First-principles data

As1 Cd2 Mg1 P1 (space group P3m1); PBEsol; enthalpy of formation -0.22 eV per atom
Co1 Ir2 Pd1 Si8 (space group Cmmm); AM05; electronic density of states near the Fermi level (within about 0.4 eV) 0.258 states/eV per atom
B4 Cu1 Ir4 Pd2 Zn1 (space group P1); PBE; electronic density of states near the Fermi level (within about 0.4 eV) 0.327 states/eV per atom; E_mix (ref. Ir2PdCuB2 and Ir2PdZnB2, both Cc) -2.648 meV/atom
sphalerite (ZnS); PET-MAD-S 1.6 (machine-learned potential); average volume per atom 19.6 A^3/atom [observed: volume = 20.51 Å³/atom (diffraction)]